When wurtzite AlN with Zn on 12.5% of the cation sites and Zr on 12.5% of the cation sites (stress-free, one quasi-random Al36Zn6Zr6N48 cell) is calculated with HSE06 hybrid DFT (remark: not checked against measurements), the lattice constant a is 3.202 Å and the lattice constant c is 5.016 Å.
We ran r2SCAN+rVV10 on rutile-structured TiO2 with Ti-site Si substitution (3 in 8 f.u.) (one quasi-random cell, stress-free, space group P-1, the ideal rutile cell's axes a ≤ b) (remark: not checked against measurements; functionals give different space groups) and found that its lattice constant a is 4.501 Å, its lattice constant b is 4.506 Å, its lattice constant c is 2.832 Å, its volume per formula unit is 28.71 Å³ and its largest deviation of a cell angle from 90° is 1.9 degrees.
We ran GGA-PBEsol on Rh2Si (Pnma, #62) and found that its lattice constant a is 5.3588 Å, its lattice constant b is 3.9233 Å and its lattice constant c is 7.3951 Å. Experiment gives Rh2Si (Pnma) a = 5.41, b = 3.93, c = 7.38 Å (X-ray diffraction, on the paper's own axes).
We ran r2SCAN+rVV10 on Zn and Zr co-doped wurtzite GaN (8.33% and 8.33% of cation sites, respectively) ((0001) film, ε_xx = ε_yy = -2%, single SQS cell (Ga40Zn4Zr4N48)) (remark: not checked against measurements) and found that its lattice constant a is 3.159 Å and its lattice constant c is 5.261 Å.
We ran r2SCAN meta-GGA on polar orthorhombic (Pca21) ZrO2 with Y on 12.5% of the cation sites and Ta on 12.5% of the cation sites (stress-free, one quasi-random Zr24Y4Ta4O64 cell) (remark: not checked against measurements) and found that its lattice constant a is 5.297 Å, its lattice constant b is 5.086 Å and its lattice constant c is 5.115 Å.
We ran r2SCAN meta-GGA on wurtzite Al0.67Sc0.33N doped with 16.7% La on the cation sites ((0001) film, ε_xx = ε_yy = -3%, single SQS cell (Al24Sc16La8N48)) (remark: not checked against measurements) and found that its lattice constant a is 3.320 Å and its lattice constant c is 5.362 Å.
We ran GGA-PBEsol on zinc blende GaN with In on 16.7% of the cation sites (stress-free, one quasi-random Ga40In8N48 cell) (remark: not checked against measurements) and found that its lattice constant a is 4.578 Å.
We ran GGA-PBEsol on rutile TiO2 with 1 Ge for Ti in 8 formula units ((001) film at +2% biaxial strain, space group P1, the ideal rutile cell's axes a ≤ b) (remark: not checked against measurements) and found that its lattice constant a is 4.667 Å, its lattice constant b is 4.667 Å, its lattice constant c is 2.904 Å, its volume per formula unit is 31.63 Å³ and its largest deviation of a cell angle from 90° is 0.3 degrees.
When Mg and V co-doped wurtzite AlN (16.7% and 8.33% of cation sites, respectively) (zero stress, one Al36Mg8V4N48 special quasirandom structure (SQS)) is calculated with r2SCAN meta-GGA (remark: not checked against measurements), the lattice constant a is 3.158 Å and the lattice constant c is 5.014 Å.
When Mg/Nb co-substituted GaN in the layered hexagonal phase, kept flat, with cation-site fractions of 16.7% and 8.33%, respectively (zero stress, one Ga36Mg8Nb4N48 special quasirandom structure (SQS)) is calculated with GGA-PBEsol (remark: not checked against measurements), the lattice constant a is 3.388 Å and the lattice constant c is 4.568 Å.
When Mg and Ti co-doped wurtzite AlN (8.33% and 8.33% of cation sites, respectively) ((0001) film, ε_xx = ε_yy = +3%, single SQS cell (Al40Mg4Ti4N48)) is calculated with r2SCAN+rVV10 (remark: not checked against measurements), the lattice constant a is 3.241 Å and the lattice constant c is 4.853 Å.
We ran GGA-PBEsol on ZnO in the wurtzite structure with 2.08% of its O atoms removed without charge compensation (no applied stress or strain, modeled with a Zn48O47 cell) (remark: not checked against measurements) and found that its lattice constant a is 3.219 Å and its lattice constant c is 5.197 Å.
We ran r2SCAN meta-GGA on δ-Pd2Al3 (P-3m1) and found that its lattice constant a is 4.218 Å and its lattice constant c is 5.162 Å. Measurements on Pd2Al3 (P-3m1) find a = 4.216, c = 5.166 Å (hexagonal, X-ray diffraction).
When half-Heusler MgAuSn (F-43m, #216) is calculated with RPBE, the lattice constant a is 6.579 Å. Experimentally, MgAuSn (F-43m) has a = 6.41 Å (diffraction).
When perovskite SrTiO3 with 2 Gd for Sr and 1 Sr vacancy in 4 formula units (lowest arrangement found, stress-free, space group Pm, pseudocubic axes a ≤ b ≤ c) is calculated with r2SCAN+rVV10 (remark: not checked against measurements), the lattice constant a is 3.799 Å, the lattice constant b is 3.833 Å, the lattice constant c is 3.858 Å, the volume per formula unit is 56.16 Å³, the mean bond angle at the anions that join octahedra is 154.7 degrees and the largest deviation of a cell angle from 90° is 0.9 degrees.
We ran DFT-LDA on Zn/Hf co-substituted GaN in the layered hexagonal phase, kept flat, with cation-site fractions of 25% and 25%, respectively (zero stress, one Ga24Zn12Hf12N48 special quasirandom structure (SQS)) (remark: not checked against measurements) and found that its lattice constant a is 3.414 Å and its lattice constant c is 4.600 Å.